DFT results

PbSi3CGe3 (space group Amm2); hybrid DFT (HSE06); lowest optical phonon frequency at Γ (imaginary shown as negative) 52.98 cm⁻¹
MgNi3Sc4 (space group Im-3m); DFT-LDA; E_form -0.3 eV/atom
BaSrAu4Ag2Zn4 (space group C2/m); PET-OMAD-S (machine-learned potential); volume per atom 21 Å3/atom
In2AlGa3As4P2 (space group Cm); DFT-LDA (remark: doubtful: it includes the strain energy of another functional's geometry); E_mix (ref. InAl2As2P and InGa2As2P, both P3m1) -3.035 meV/atom
Heusler YCu2In (space group Fm-3m); DFT (PBEsol) (remark: without LO-TO splitting); highest phonon wavenumber at q = 0 (without LO–TO splitting) 192 cm⁻¹
ZnCu2 (space group Fd-3m); AM05; average DOS within approximately ±0.2 eV of the Fermi level 0.381 states/eV per atom
ZrNbMoIr (space group F-43m); hybrid DFT (HSE06); calculated band-gap energy 0.0 eV
VTe2 (space group R3m); r2SCAN+rVV10; magnetization M 0.3 μ_B/atom
BaMg3O4 (space group Pm-3m); DFT-LDA; volume per atom 13 Å3/atom
SrPbBr4 (space group P4/mmm); r2SCAN+rVV10 (remark: doubtful); orientationally averaged effective hole mass (harmonic average) 0.959 mₑ
K2ThCu2S4 (space group C2/m), at 4.5 gigapascals; HISS; calculated band-gap energy 2.2 eV [lab value: K2ThCu2S4 (C2/m) at ambient pressure: band gap 2.17 eV (optical measurement)]
CaFe2O4-type SrIn2O4, under uniaxial strain of -1.2% in the [001] direction; hybrid DFT (HSE06); calculated E_g (direct) 3.559 eV [lab value: unstrained SrIn2O4 (tunnel structure, Pnma): band gap 3.6 eV]
Sr3VPO8 (space group R3m), at 2.5 gigapascals; DFT (r2SCAN); lowest optical phonon frequency at Γ (imaginary shown as negative) -53.08 cm⁻¹
KLiI2 (space group Cmcm); DFT (PBEsol); E_form -1.5 eV/atom
Ta2V4CN2 (space group C2), at the lattice parameters of Ta2Nb4CN2; DFT (r2SCAN); average DOS within approximately ±0.2 eV of the Fermi level 0.554 states/eV per atom
KSr2O6I (space group R-3); DFT (PBEsol); compression modulus 60 GPa